DFT results

Calculations on CdHg4Se2Te3 (space group Imm2) (under biaxial strain of +1% in the (010) plane, other dimensions fixed) with r²SCAN yield a lowest optical phonon at the zone centre (negative if imaginary) of 14.33 cm⁻¹.

With HSE06, we obtain for Cu3Ni (space group Pmmm) a lowest optical phonon at the zone centre (negative if imaginary) of 129.0 cm⁻¹.

With HSE06, we obtain for Al2GaInP3Sb (space group Cm) a calculated band gap of 1.57 eV.

Calculations on AgGaTe2 (space group I-42d) with optB88-vdW yield a volume of 32.3 Å³ per atom. In experiments on AgGaTe2 (I-42d), the volume is 29.51 Å³/atom (diffraction).

With PBEsol, we obtain for PtAu2Zn (space group Cmm2) a density of states within about 0.4 eV of the Fermi level of 0.301 states/eV per atom.

With optB88-vdW, we obtain for In3P2As (space group P-3m1) (under uniaxial strain of -0.5% in the [0001] direction) a volume of 22.2 Å³ per atom.

With SCAN, we obtain for chalcopyrite GaCuTe2 (under uniaxial strain of +2% in the [100] direction) a calculated smallest direct gap of 0.433 eV. In the lab, unstrained GaCuTe2 (I-42d) shows a band gap of 1.2 eV.

With optB88-vdW, we obtain for MgInAlSe2S2 (space group C2) (remark: doubtful: it includes the strain energy of another functional's geometry) an energy of mixing from MgInAlSe4 and MgInAlS4 in the I-4 structure of 2.749 meV/atom.

Calculations on SnLu2Se (space group R-3m) with LDA yield a formation energy of -1.15 eV per atom.

Calculations on Mg4CsPAs2 (space group P4/mmm) with r²SCAN yield a lattice constant a of 4.428 Å, a lattice constant c of 10.73 Å, a density of 3.244 g/cm³ and a mean distance to the nearest neighbour of 2.779 Å.

With r²SCAN, we obtain for PtZrO4 (space group I41md) (using the TiPtO4 cell parameters) a mean distance to the nearest neighbour of 1.936 Å and a mean distance from the Zr site to its 6 nearest neighbours of 2.012 Å.

With HSE06, we obtain for Ga4Sc2ZrHfSb4 (space group I4mm) a density of states within about 0.4 eV of the Fermi level of 0.386 states/eV per atom and an energy of mixing from HfSc3Ga4Sb4 and HfZr3Ga4Sb4 in the I4mm structure of 17.94 meV/atom.